Computed values

GGA-PBEsol gives cubic Rb3Bi (Fm-3m) a volume of 44.2 Å³/atom. DFT-LDA predicts that CrPdPt2 (P4/mmm, No. 123) has a volume of 13.9 Å³/atom. GGA-PBEsol gives Co2In2SnSb (Cm, No. 8) a volume of 19.0 Å³/atom. r2SCAN+D3(BJ) gives TiSn2Se6 (C2/m, No. 12) a volume of 25.1 Å³/atom. GGA-PBEsol gives Ga3Al2N3SbAs (Cm) a volume of 15.5 Å³/atom. r²SCAN predicts that La6Sn3N2 (I4/mmm, No. 139) has a volume of 29.9 Å³/atom. MACE-MPA-0 (machine-learned potential) predicts that TaTiW2Mo2 (I4/mmm) has a volume of 16.3 Å³/atom. PET-OMAD-S (machine-learned potential) predicts that Pd3Se4 (C2/m, No. 12) has a volume of 18.8 Å³/atom. MACE-MPA-0 (machine-learned potential) predicts that Tl2HgSiSe4 (I-42m, No. 121) has a volume of 29.5 Å³/atom. r2SCAN+D3(BJ) predicts that SrAuZn (Pnma, No. 62) has a volume of 23.1 Å³/atom. HSE predicts that TiIrSi (P-6m2, No. 187) has a volume of 14.2 Å³/atom. r²SCAN gives Sc4Ni5Zn (P4/mmm, No. 123) a volume of 14.8 Å³/atom. SevenNet-l3i5 (machine-learned potential) gives Nb2RuTe4 (C2/m) a volume of 23.5 Å³/atom. HSE predicts that Sr2ZnSb2 (Cmc21, No. 36) has a volume of 32.5 Å³/atom. As measured, Mn3P (I-4) has a volume of 12.13 Å³/atom (diffraction). GGA-PBEsol predicts that Mn3P (Cmcm, No. 63) (remark: not the ground state) has a volume of 10.9 Å³/atom. r2SCAN+D3(BJ)-ATM+SOC gives ordered WS1.5Te0.5 (P2/m, No. 10) a volume of 20.0 Å³/atom. SCAN+rVV10 predicts that Li3AgLu4Te8 (P-3m1, No. 164) has a volume of 27.2 Å³/atom. r²SCAN gives Ni2In-type Zr2Al a volume of 20.6 Å³/atom. PBEsol+D3 predicts that BiSb6As (R3m, No. 160) has a volume of 28.9 Å³/atom. GGA-PBEsol predicts that Ag3Cd2HgP3S12 (C2, No. 5) has a volume of 23.5 Å³/atom. PET-OMat-S (machine-learned potential) gives RuCoAl2 (Cmmm) a volume of 12.7 Å³/atom. r²SCAN gives Rb2CuAuCl6 (I4/mmm) a volume of 26.5 Å³/atom. Experimentally, Ti3Ir (Pm-3n) has a volume of 15.71 Å³/atom (diffraction). r2SCAN+SOC predicts that Ti3Ir (Fm-3m) has a volume of 15.4 Å³/atom. GGA-PBEsol gives Sc3Zn4Al2 (C2/m, No. 12) a volume of 17.2 Å³/atom.